Calculated properties

Compound; Space group; System; Method; Theoretical minimum vertical band gap [eV]; experiment
ordered SnSe1.5Te0.5; No. 6; two-dimensional structure, 1 layer thick; HSE06+D3; 0.723; -
AcOBr; P4/nmm; (100) surface, 10.7 Å film; HSE06; 4.750; -
NaRhSe2; No. 166; (11-20) face, film thickness 9.4 Å; HSE06; 0.900; -
TiMo2S3Se3; No. 8; -; HSE06+D3; 0.843; -
LiSO3F; No. 12; -; rVV10; 5.572; -
In3Al2P5; C2; (100) surface, 4.5 Å film; HSE06; 1.788; In3Al2P5 (alloy, P63mc): band gap = 2.23 eV (nanostructure, 300 K, photoluminescence)
Li2ZrO3; Cmmm; (100) surface, 10.5 Å film; HSE06; 4.317; bulk Li2ZrO3 (C2/c): smallest direct gap = 5.5 eV (powder, UV-vis diffuse reflectance)
CaLa2ZrO6; No. 148; (11-20) face, film thickness 8.9 Å; HSE06; 4.759; -